Ti3Se4 (C2/m): calculated and measured properties

Band gap
- calculated, HISS: 0.00 eV
- calculated, optB88-vdW: 0.00 eV
- calculated, TM: 0.00 eV
- calculated, r2SCAN+rVV10: 0.00 eV
- calculated, optPBE-vdW: 0.00 eV
- calculated, r²SCAN: 0.00 eV
- calculated, EV93: 0.00 eV
- calculated, GGA-PBEsol: 0.00 eV
- calculated, PBEsol+DMFT: 0.00 eV
- calculated, vdW-DF-cx: 0.00 eV
- calculated, HSE: 0.00 eV
- calculated, r2SCAN-L: 0.00 eV
- calculated, OFR2: 0.00 eV
- experiment: 0 eV (metallic, no gap)